First-principles data

compound & symmetry & system & method & volume [Å3/atom] & experimental value \\
\hline
double perovskite AlSr$_{2}$SbO$_{6}$ & - & +1.5% uniaxial deformation along [110] & PBE+D4 & 12.3 & - \\
B20 CoGe & - & - & DFT (LDA) & 11.7 & - \\
Pd-Ni compound PdNi$_{2}$ & P$\bar{3}$m1, No. 164 & - & PET-OMat-S (machine-learned potential) & 12.5 & - \\
yttrium indium nitride Y$_{4}$InN$_{5}$ & R$\bar{3}$m, No. 166 & - & DFT-PBEsol & 13.9 & - \\
cubic diamond (C) & - & +1.2% isotropic strain within the (001) plane & PET-MAD-S 1.6 (machine-learned potential) & 5.7 & unstrained C (Fd-3m): volume 5.67 Å³/atom (293 K, diffraction) \\
8H-SiC & P63mc & -0.8% uniaxial strain along [1-100] & PET-MAD-S 1.6+D3(BJ) (machine-learned potential) & 10.2 & unstrained SiC (8-layer polytype, P63mc): volume 10.34 Å³/atom (diffraction) \\
Ta2Al3C4 & P63/mmc & at 2.5 GPa & DFT-PBEsol & 10.9 & - \\
lithium iron oxide LiFeO$_{2}$ & R$\bar{3}$m, No. 166 & - & MACE-MPA-0 (machine-learned potential) & 9.8 & - \\
Rh-Cu compound RhCu & P6$_{3}$/mmc, No. 194 & - & PET-OMat-S (machine-learned potential) & 13.2 & - \\
double perovskite ReSr$_{2}$LiO$_{6}$ & Fm$\bar{3}$m, No. 225 & +3% uniaxial deformation along [111] & DFT-r2SCAN & 12.3 & - \\
Ge$_{3}$Si & P3m1, No. 156 & +0.75% isotropic strain within the (0001) plane & DFT (LDA) & 21.4 & - \\
Ge$_{3}$Si$_{7}$ & Cm, No. 8 & -2.4% uniaxial deformation along [010] & GFN1-xTB (tight binding) & 22.4 & - \\
RhIrO4 & Cmmm & -0.8% uniaxial strain along [001] & MACE-MPA-0 (machine-learned potential) & 11.0 & - \\
MoW$_{3}$Se$_{6}$Te$_{2}$ & Pmm2, No. 25 & - & PBE+D3(BJ) & 21.0 & - \\
TiO$_{2}$-II & - & -3% uniaxial deformation along [010] & SevenNet-0 (machine-learned potential) & 10.4 & unstrained TiO2 (P42/mnm): volume 10.41 Å³/atom (diffraction) \\
indium copper oxide In$_{3}$Cu$_{5}$O$_{4}$ & C2/m, No. 12 & at 15 GPa & MACE-MPA-0 (machine-learned potential) & 13.0 & - \\
Na$_{2}$SiO$_{3}$ & Cmc2$_{1}$, No. 36 & -2.4% isotropic strain within the (010) plane & PBEsol+D3 & 12.3 & unstrained Na2SiO3 (Cmc21): volume 12.58 Å³/atom (diffraction) \\
Li4CaCdSn2 & R-3m & - & DFT-PBE & 20.6 & - \\
PrN & Fm-3m & - & DFT-r2SCAN & 16.1 & volume 16.73 Å³/atom (diffraction) \\
Si$_{4}$C$_{3}$Ge & Pmm2, No. 25 & - & rev-vdW-DF2 & 13.8 & - \\
InGaPSb & P3m1 & -1% biaxial strain in the (0001) plane & PET-MAD-S 1.6 (machine-learned potential) & 27.0 & - \\
infinite-layer FeSrO$_{2}$ & P4/mmm, No. 123 & alternating spin-up and spin-down (001) planes & DFT-PBE & 13.8 & FeSrO2 (P4/mmm): volume 13.84 Å³/atom (diffraction) \\
mullite-type Al$_{4}$Bi$_{2}$O$_{9}$ & - & +1% isotropic strain within the (001) plane & DFT-PBEsol & 12.1 & unstrained Al4Bi2O9 (Pbam): volume 11.91 Å³/atom (diffraction) \\
Mg$_{4}$S$_{2}$SeTe & Imma, No. 74 & Imma atomic arrangement with 46% mixed pairs & DFT-PBE & 21.2 & - \\
niobium selenide Nb$_{2}$Se$_{5}$ & I4/mmm, No. 139 & at 1 GPa & SevenNet-0 (machine-learned potential) & 40.0 & - \\
TaWSe4 & P-6m2 & - & r²SCAN+D3(BJ) & 21.3 & - \\
ytterbium manganese antimonide YbMn$_{2}$Sb$_{2}$ & P$\bar{3}$m1, No. 164 & - & SevenNet-l3i5 (machine-learned potential) & 26.1 & volume 26.35 Å³/atom (diffraction) \\
potassium rubidium scandium chloride K$_{2}$RbScCl$_{6}$ & Fm$\bar{3}$m, No. 225 & - & DFT-r2SCAN & 33.6 & - \\
cubic Laves phase PbAu$_{2}$ & - & - & PET-MAD-S 1.6 (machine-learned potential) & 21.8 & volume 20.75 Å³/atom (diffraction) \\
Ge$_{4}$SSe$_{2}$Te & Pm, No. 6 & Pm atomic arrangement with 44% mixed pairs & rev-vdW-DF2 & 24.1 & - \\
Ti$_{3}$N$_{2}$O$_{3}$ & Cmc2$_{1}$, No. 36 & +0.8% isotropic strain within the (001) plane & PET-OMat-S (machine-learned potential) & 11.9 & - \\
Ni-Au-Sn compound Ni$_{3}$Au$_{3}$Sn$_{2}$ & R$\bar{3}$m, No. 166 & +2% isotropic strain within the (10$\bar{1}$0) plane & DFT-PBEsol & 16.0 & - \\